[r2SCAN meta-GGA] hexagonal Ti3Pt3GeSi2 (P-62m, hexagonal), (0001) in-plane biaxial strain of +2%: theoretical band-gap energy = 0.00 eV
[HSE06@PBE] Sn4Ge4Se7Te (Pm), +3% uniaxial strain along [100]: theoretical band-gap energy = 1.11 eV
[r2SCAN meta-GGA] orthorhombic MoTiS4 (Cmmm, orthorhombic), using the MoZrS4 cell parameters: average nearest-neighbor distance ⟨dNN⟩ = 2.413 Å, avg. NN distance at the Ti site (6 neighbors) = 2.482 Å
[DFT (PBE)] hexagonal CsLuMn2O6 (P-6m2, hexagonal), pressure: 3 GPa: volume = 12.7 Å³ per atom
[AM05] CaCuAlSb2 (P3m1), -0.75% biaxial strain in the (0001) plane: D(E) averaged from about 0.2 eV below to about 0.2 eV above EF = 0.117 states/eV per atom
[HSE06 hybrid DFT] Na6S2O8FCl (Fm-3m): theoretical band-gap energy = 6.68 eV
[WC] hexagonal CuTe (P6_3/mmc, hexagonal): volume = 24.8 Å³ per atom; vs lab value: CuTe (Pmmn): volume = 21.37 Å³/atom (diffraction)
[GW (G0W0 from PBE)] trigonal CaHfS3 (P3m1, trigonal): theoretical Eg (direct) = 2.525 eV
[SevenNet-l3i5 (machine-learned potential)] VO2, sheet, on the lattice of WO2 (remark: without LO-TO splitting): highest optical phonon frequency at Γ = 615 cm⁻¹
[r2SCAN meta-GGA] rorisite (CaFCl) (P4/nmm, tetragonal), +3.6% (100) biaxial strain, out-of-plane dimension fixed: theoretical Eg (direct) = 6.307 eV
[DFT (PBEsol)] A15 V3Ga (Pm-3n), at 16 GPa: volume = 12.2 Å³ per atom
[DFT (PBE)] SnSiO4 (P2), -1% biaxial strain in the (001) plane: total energy per atom referenced to zero strain = 0.502 meV per atom, average in-plane stress (σxx + σyy)/2 (tensile > 0) = -0.510 GPa
[PBE+D3(BJ)] TiSn2S6 (P-3m1): theoretical band-gap energy = 0.39 eV
[r2SCAN meta-GGA] monoclinic CaZrPd4P4 (C2/m, monoclinic), (100) in-plane biaxial strain of -1%: maximum distance from Ca to its first-shell neighbors = 3.270 Å, out-of-plane strain normal to (100) = 1.512 %
[revPBE] orthorhombic CoFe7B4 (Cmm2, orthorhombic): D(E) averaged from about 0.4 eV below to about 0.4 eV above EF = 0.787 states/eV per atom, electron spin polarization in an energy window around EF = -16.15 %, maximum spin magnetic moment on a single atom = 1.906 μB
[DFT (PBE)] tetragonal Sn2BiTaO6 (I4/m, tetragonal): theoretical band-gap energy = 1.09 eV
[Tersoff (force field)] rhombohedral ordered Ge0.9Si0.1 (R3m, rhombohedral): shear modulus (VRH average) = 57.81 GPa, E_Hill = 139.0 GPa, C11 = 160.6 GPa, C12 = 40.03 GPa, C13 = 32.91 GPa, C33 = 167.3 GPa
[PBE+U] tetragonal Eu2Au2Pb (P4/mbm, tetragonal): heat of formation = -0.69 eV per atom
[PBE+U] cubic Gd4IrNi6Si6 (Im-3m, cubic): volume = 15.7 Å³ per atom
[DFT (PBEsol)] 15R-ZnS (R3m, rhombohedral): heat of formation = -0.83 eV per atom; vs lab value: ZnS (β, F-43m): formation enthalpy = -203 kJ/mol
[DFT (PBEsol)] VTaGe4 (Pmc21), +1% uniaxial strain along [001]: volume = 15.9 Å³ per atom
[DFT (PBEsol)] orthorhombic ordered Hf0.75Ti0.25O2 (Immm, orthorhombic), +3% [100] uniaxial strain, lateral dimensions fixed (remark: doubtful): electron effective mass = 1.57 m0
[DFT (PBE)] A-site-ordered perovskite CaCu3Mn4O12: maximum spin magnetic moment on a single atom = 2.530 μB, D(E) averaged from about 0.4 eV below to about 0.4 eV above EF = 0.217 states/eV per atom, electron spin polarization in an energy window around EF = 1.43 %
[HSE06@PBE] monoclinic GaAlO3 (Cm, monoclinic), (001) in-plane biaxial strain of +2%: theoretical band-gap energy = 4.83 eV; vs lab value: GaAlO3 (alloy, R-3c): band gap = 6.45 eV (film, XPS energy-loss onset)